Simulation summary

hybrid DFT (HSE06) predicts that ZrSe2Br2 (space group P-1) has a theoretical smallest valence-to-conduction band separation at the same k-point of 2.08 eV and a theoretical SOC-corrected band gap of 2.00 eV.

GW (G₀W₀@r2SCAN) gives NdZnPO (space group R-3m) (remark: 4f levels left out) a theoretical smallest valence-to-conduction band separation at the same k-point of 2.17 eV, a QP renormalization factor Z_VBM of 0.78 and a quasiparticle weight at the conduction band minimum of 0.80.

hybrid DFT (HSE06) gives C16H18NO3P (space group P-1) a theoretical smallest valence-to-conduction band separation at the same k-point of 5.12 eV and a theoretical SOC-corrected band gap of 5.12 eV.

GW (G₀W₀@r2SCAN) predicts that Ba2La2ZnW2O12 (space group R-3) has a theoretical smallest valence-to-conduction band separation at the same k-point of 5.21 eV, a QP renormalization factor Z_VBM of 0.77, a quasiparticle weight at the conduction band minimum of 0.80, a theoretical SOC-corrected band gap of 5.15 eV and a theoretical minimum direct band gap with spin-orbit coupling of 5.15 eV. As measured, it has a band gap of 3.75 eV (powder, diffuse reflectance).

hybrid DFT (HSE06) predicts that minrecordite CaZn(CO3)2 has a theoretical smallest valence-to-conduction band separation at the same k-point of 7.11 eV and a theoretical SOC-corrected band gap of 6.18 eV.

hybrid DFT (HSE06) gives Li6NIBr2 (space group C2/m) a theoretical smallest valence-to-conduction band separation at the same k-point of 3.60 eV, a theoretical SOC-corrected band gap of 3.53 eV and a theoretical minimum direct band gap with spin-orbit coupling of 3.59 eV.

hybrid DFT (HSE06) predicts that BaSrCu2O4 (space group P4/mmm) has a theoretical smallest valence-to-conduction band separation at the same k-point of 2.26 eV.

hybrid DFT (HSE06) predicts that Tl3NdBi2S6 (space group C2/m) (remark: 4f levels left out) has a theoretical smallest valence-to-conduction band separation at the same k-point of 1.95 eV.